Calculated properties

When Ba2AuSb in Amm2 is calculated with HSE06 (remark: doubtful: it includes the strain energy of another functional's geometry), the ΔE_f is -0.98 eV atom⁻¹.

When W3TaSe4Te4 in Pmm2 is calculated with rVV10, the bulk elastic modulus is 44 GPa.

When SrSiO3 in Pm-3m is calculated with optPBE-vdW, the V/N is 10.1 Å^3/atom. In experiments on SrSiO3 (C2/c), the volume is 14.87 Å³/atom (293 K, diffraction).

We ran PBE0 on FeBiTe in P2_1/c and found that its bulk elastic modulus is 93 GPa.